When tetragonal MnNi4 [I4/mmm] is calculated with MEAM (force field), the shear modulus (Hill average) is 77.78 GPa, the Young's modulus (Hill average) is 203.2 GPa, the elastic constant C11 is 304.9 GPa, the elastic constant C12 is 78.95 GPa, the elastic constant C13 is 142.4 GPa and the elastic constant C33 is 238.9 GPa. In experiments on MnNi4 (alloy, Fm-3m), the Young's modulus is 191 GPa (nanoindentation).